We ran PET-OMat-S (machine-learned potential) on NpBr3 (P63/m) and found that its average volume per atom is 31 Å³/atom. When NpBr3 (P63/m) is measured, the volume is 29.73 Å³/atom (diffraction). When Ga$_4$As$_3$N (Pm-3m) is calculated with PBEsol, the average volume per atom is 17 Å³/atom. We ran PET-OMat-S (machine-learned potential) on Co$_7$Ag$_3$ (Amm2) and found that its average volume per atom is 13 Å³/atom. We ran PBEsol on V$_2$CrCo (P4/mmm) and found that its average volume per atom is 12 Å³/atom.